Simulation summary

With HSE06, we obtain for Zn2CdGe3As2P4 in I-42d a calculated least direct gap of 1.58 eV.
Calculations on Sn2MgO5 in Cc with AMSET (on r²SCAN's bands) yield a mobility of electrons in the photodiode of 170.5 cm²/(V s) and a mobility of holes in the photodiode of 2.9 cm²/(V s).
In experiments on WP (Pnma), the density is 12.06 g/cm³ (MnP type, direct density measurement). Calculations on orthorhombic tungsten phosphide with r²SCAN yield a density of 12.27 g/cm³, an energy above competing phases of 34 meV/atom, a cohesive energy of 6.07 eV/atom and a states at Fermi level of 0.37 per eV per atom.
With r²SCAN, we obtain for the (1 1 4) surface plane of Al4CuZr in I4/mmm a surface energy of 1.36 J/m2.
Calculations on 1T-germanium(IV) sulfide (carriers: electrons) with PBEsol, with the gap widened to HSE06's yield an electronic permittivity with the gap widened to HSE06's of 8.4 and a static permittivity with the gap widened to HSE06's of 18.7.
With r²SCAN, we obtain for scheelite-type lithium scandium tetrafluoride an electronic permittivity by r2SCAN of 2.44.
With r²SCAN, we obtain for the (10-10) surface of Ti3N in R-3c a work function of 3.18 eV.
With r²SCAN, we obtain for MoTi3 in Fm-3m a volume of 16.5 Å³/atom.
Calculations on BeHgTe2 in Pna21 (carriers: both) with HSE06 with spin-orbit coupling where it matters, averaged at 300 K yield a mean hole mass in HSE06 of 0.43 mₑ.
With r²SCAN, we obtain for ordered Hg0.5Zn0.5Sb in P21/c a volume of 27.1 Å³/atom.
Calculations on beta-platinum(IV) oxide in Pnnm (temperature: 600, bands: hse06, carriers: electrons, doping: 21) with strained cells' levels (r²SCAN, without spin-orbit coupling) yield an electrons' deformation potential of 6.8 eV.
With HSE06, we obtain for Ti3Tb4O12 in P-1 (remark: 4f levels left out) a calculated least direct gap of 4.44 eV.
With r²SCAN+U, we obtain for AlMnCaF7 in P2/m a volume of 14.5 Å³/atom.
Calculations on Al7O23P5 in P1 with r²SCAN yield a density of 2.27 g/cm³, an energy above competing phases of 54 meV/atom and a cohesive energy of 5.94 eV/atom.
With r²SCAN, with independent particles, we obtain for Ba3LaPd3Si20 in Pm-3n a film's extinction coefficient k at 365 nm of 2.89 and a film's refractive index n at 365 nm of 3.26.
Calculations on GaAsO4 in Cmmm with HSE06 yield a calculated band gap of 2.82 eV.
With r²SCAN, we obtain for the (0 1 0) surface plane of Sc2LaBaTlSe2S4 in Cc a surface energy of 0.50 J/m2.
Calculations on LuNa2S2 in P-3m1 with r²SCAN yield a width of the clear window above the lowest plasmon of 2.04 eV, a width of the hyperbolic range of photon energy of 1.00 eV, a chroma C* of 14, a lightness L* of 39, a redness a* of 1 and a yellowness b* of -14.
With r²SCAN, we obtain for Al2V2C in R-3m a density of 4.36 g/cm³, an energy above competing phases of 42 meV/atom, a cohesive energy of 5.29 eV/atom and a states at Fermi level of 0.47 per eV per atom.
With Boltzmann equation in PET-MAD, on a structure that the potential relaxed and DFT didn't, we obtain for Sn2AgCs3Te6 in I4/mcm (temperature: 300) a mean width of the phonons, as a share of their frequency, at 300 K by the Boltzmann equation in a learned potential of 12.90 %.
Calculations on NaAuO2 (sodium aurate) in C2/m (temperature: 300) with Boltzmann equation in PET-MAD, on a structure that the potential relaxed and DFT didn't yield a share of the lattice thermal conductivity that is tunnelling between modes at 300 K by the Boltzmann equation in a learned potential of 1.14 %, a share of the heat-carrying phonons' scattering that is by four-phonon collisions at 300 K by the Boltzmann equation in a learned potential of 11.6 %, a free path beyond which half of the heat is carried at 300 K by the Boltzmann equation in a learned potential of 35.8 nm, a lattice thermal conductivity along a at 300 K by the Boltzmann equation in a learned potential of 3.28 W/(m K), a lattice thermal conductivity along b at 300 K by the Boltzmann equation in a learned potential of 39.65 W/(m K) and a lattice thermal conductivity along c at 300 K by the Boltzmann equation in a learned potential of 5.30 W/(m K).
Calculations on Pt5TeSe3 in P3m1 with vdW-DF3-opt2 yield a formation energy of -0.18 eV/atom.
Calculations on Ni4Fe in I4/m with r²SCAN yield a formation energy of -0.06 eV/atom.
Calculations on NiBa3O4 in R-3 with r²SCAN+U, with HSE06's ε∞ yield a highest vibration at Γ, with the longitudinal shift of 619 cm⁻¹ and a width of negative permittivity between 30 and 330 cm⁻¹ of 111 cm⁻¹.
With r²SCAN, we obtain for MoSc2C2Se in P-3m1 a volume of 13.7 Å³/atom.
When V2Ta (Fd-3m) is measured, the superconducting temperature is 3.6 K (C-15). Calculations on C15 Laves phase V2Ta (spin-orbit: if heavy) with Eliashberg theory (on r²SCAN's linear response, with PBEsol's spin-orbit correction) yield a superconducting temperature by isotropic Eliashberg theory of 10.0 K, a superconducting temperature by anisotropic Eliashberg theory in r2SCAN, with any correction for spin-orbit coupling of 12.5 K, an electron-phonon coupling λ of 0.89, a logarithmic mean energy of the phonons that couple in r2SCAN, with any correction for spin-orbit coupling of 18.8 meV, a Sommerfeld coefficient γ in r2SCAN, with any correction for spin-orbit coupling of 22.77 mJ/(mol K²) and a London penetration depth without defects in r2SCAN, with any correction for spin-orbit coupling of 91 nm.
Calculations on half-Heusler SnCoTa with HSE06 yield a calculated band gap of 1.53 eV.
Calculations on weberite-type TaY3O7 in C2221 with HSE06 yield a calculated band gap of 5.18 eV.
Calculations on TcNb3TiHf in P4mm with GGA-PBEsol yield a density of 9.76 g/cm³, an energy above competing phases of 50 meV/atom and a states at Fermi level of 1.21 per eV per atom.
Calculations on V2WO8 in P212121 (temperature: 300) with r²SCAN+U yield a lattice thermal conductivity along c at 300 K by the Boltzmann equation in r2SCAN+U of 1.29 W/(m K).
Calculations on Y4Te2Se3 in P-3m1 with vdW-DF3-opt2 yield a formation energy of -1.67 eV/atom.
In the lab, GeSe (Pnma) shows a bulk modulus of 37.9 GPa. With r²SCAN, we obtain for GeSe (germanium monoselenide) in P213 a bulk modulus of 20 GPa.